Crystal & Space group & measured & Method & Atomic volume [Å3/atom] \\
\hline
CrCo3 & Pm-3m & - & GGA-PBEsol & 10.2 \\
beta-CsSnBr3 & - & - & HSE & 39.8 \\
CoNi4 & I4/m & - & r2SCAN+rVV10 & 10.4 \\
Ag2In4AsPTe4 & C222 & - & BEEF-vdW & 33.4 \\
UOs2 & P6_3/mmc & UOs2 (Fd-3m): volume 17.68 Å³/atom (diffraction) & r2SCAN+rVV10 & 17.2 \\
Zr4SeS3 & I4mm & - & SOGGA & 17.7 \\
YNiGa2 & Cmcm & volume 17.18 Å³/atom (diffraction) & MACE-MPA-0 (machine-learned potential) & 17.4 \\
GaBNP & P3m1 & - & r²SCAN & 11.8 \\
α-Sn & Fd-3m & volume 34.19 Å³/atom (diffraction) & r²SCAN & 35.4 \\
Hf4Ir3RhAs4 & P-43m & - & GGA-PBEsol & 18.5 \\
RhNiP & P4/nmm & - & MACE-MPA-0 (machine-learned potential) & 12.1 \\
Mg4Y3Cu2 & C2/m & - & r²SCAN & 23.7 \\
Ti3NbRu4 & P4/mmm & - & r2SCAN+rVV10 & 14.6 \\
MnAgIn2Se2S2 & Fmm2 & - & GGA-PBEsol & 25.2 \\
chalcopyrite AgInTe2 & - & volume 33.02 Å³/atom (diffraction) & DFT-LDA & 31.6 \\
Al2InAs3 & Cmc2_1 & - & r²SCAN & 24.5 \\
K2RhF6 & P-3m1 & - & r²SCAN & 14.4 \\
Ti3Co2IrRh3Al3 & Imm2 & - & GGA-PBEsol & 13.3 \\
In5NP2Sb2 & Cm & - & GGA-PBEsol & 26.6 \\
Ta2MoSi2 & P4/mbm & - & r2SCAN+SOC & 15.2 \\
LaYMg5Cd & P4/mmm & - & r2SCAN+D3(BJ) & 24.1 \\
BaSnRhGe2 & Fmm2 & - & r²SCAN & 23.0 \\
HfTiS4 & Imma & - & SG4 & 20.2 \\
GeSi3 & Pmmn & - & PET-OMat-S (machine-learned potential) & 21.1 \\